Q: What does PET-OMat-S (machine-learned potential) give for orthorhombic Cu3 Sb1 Se4 (Fmm2)?
A: The atomic volume is 23.3 Å^3/atom.
Experiment gives Cu3 Sb1 Se4 (I-42m) a volume of 22.59 Å³/atom (diffraction).

Task: estimate the SevenNet-l3i5 (machine-learned potential) result for monoclinic Li1 O6 Ru1 Y2 (C2/m).
Answer: atomic volume 11.9 Å^3/atom

Q: What does r²SCAN+rVV10 give for cubic Fe1 Ir1 Ta1 Ti1 (F-43m)?
A: The atomic volume is 14.8 Å^3/atom.

Task: estimate the MACE-MPA-0 (machine-learned potential) result for tetragonal Bi1 Ce1 Te1 (P4/nmm) ((100) plane strained biaxially by -3%).
Answer: atomic volume 30.5 Å^3/atom

Task: estimate the EAM (force field) result for monoclinic Ni2 Pt6 Ta1 (C2/m).
Answer: atomic volume 14.2 Å^3/atom

Q: What does HSE06 hybrid DFT give for tetragonal Au1 Cs4 O2 Rb1 Te1 (P4/mmm)?
A: The atomic volume is 38.5 Å^3/atom.

Task: estimate the r2SCAN meta-GGA result for tetragonal In4 Si1 Ti5 (P4/mmm).
Answer: atomic volume 18.0 Å^3/atom

Task: estimate the r2SCAN meta-GGA result for Nb2PtLi3 (Pmm2).
Answer: atomic volume 16.1 Å^3/atom